Computed values

At the HSE06@PBE level, the (1 0 0) orthorhombic InAlN2 surface in Pmn21, orthorhombic (4.9 Å film) shows a computed minimum direct energy gap of 1.860 eV. Experiment gives Al0.5In0.5N (alloy, wurtzite, P63mc) an optical gap of 2.56 eV (film, sputtered on sapphire, degenerate n-type 10^20-10^21 cm-3, Burstein-Moss shifted).
At the r2SCANh level, tetragonal Mg3ZnO4 in P4/mmm, tetragonal shows a computed minimum direct energy gap of 5.244 eV.
At the HSE level, the (0 0 1) monoclinic LaYO3 surface in C2/m, monoclinic (17.2 Å film) shows a computed minimum direct energy gap of 4.795 eV.
According to HSE06@PBE, a two-dimensional crystal of rhombohedral InSbSe3 in R3m, rhombohedral (2 layers) has a computed minimum direct energy gap of 1.185 eV. In experiments on bulk InSbSe3 (Pnma), the band gap is 0.92 eV (optical measurement).
According to HSE06@PBE, rhombohedral SrCaF4 in R-3m, rhombohedral has a computed minimum direct energy gap of 9.345 eV.
At the HSE level, trigonal In2AlAs3 in P3m1, trigonal shows a computed minimum direct energy gap of 0.765 eV.
At the PBEsol+D3(BJ) level, rhombohedral InGaZnO4 in R3m, rhombohedral shows a computed minimum direct energy gap of 1.300 eV. Experimentally, InGaZnO4 (R-3m) has a band gap of 3.5 eV (single crystal).
At the GGA-PBEsol level, the (0 0 1) monoclinic KSbSe2 surface in P2/c, monoclinic (6.3 Å film) shows a computed minimum direct energy gap of 1.021 eV.
At the PBE+D3(BJ) level, a two-dimensional crystal of rhombohedral WSTe in R3m, rhombohedral (1 layer) shows a computed minimum direct energy gap of 1.674 eV.
According to HSE06@PBE, a sheet of BiSbGa2Te6 in Pm (1 layer) has a computed minimum direct energy gap of 0.886 eV.
According to HSE06@PBE, the (1 0 0) tetragonal LiBGeO4 surface in I-4, tetragonal (9.1 Å film) has a computed minimum direct energy gap of 5.143 eV.
At the GGA-PBE level, rutile-type ZrO2 shows a computed minimum direct energy gap of 3.565 eV. Measurements on ZrO2 (monoclinic, P21/c) find a smallest direct gap of 5.3 eV (electron energy loss spectroscopy).
At the PBEsol+D3 level, a two-dimensional crystal of monoclinic BiSbS3 in Cm, monoclinic (1 layer) shows a computed minimum direct energy gap of 1.346 eV.
At the HSEsol level, a two-dimensional crystal of ε-MoO3 (2 layers) shows a computed minimum direct energy gap of 3.866 eV. In the lab, MoO3 (orthorhombic alpha-MoO3, Pnma) shows a smallest direct gap of 3.2 eV (nanostructure, diffuse reflectance spectroscopy).
According to HSE06@PBE, the (1 1 0) monoclinic In2Si2O7 surface in C2/m, monoclinic (5.2 Å film) has a computed minimum direct energy gap of 4.048 eV.
According to GGA-PBE, the (1 0 0) monoclinic YScAlN3 surface in C2/m, monoclinic (9.6 Å film) has a computed minimum direct energy gap of 0.804 eV.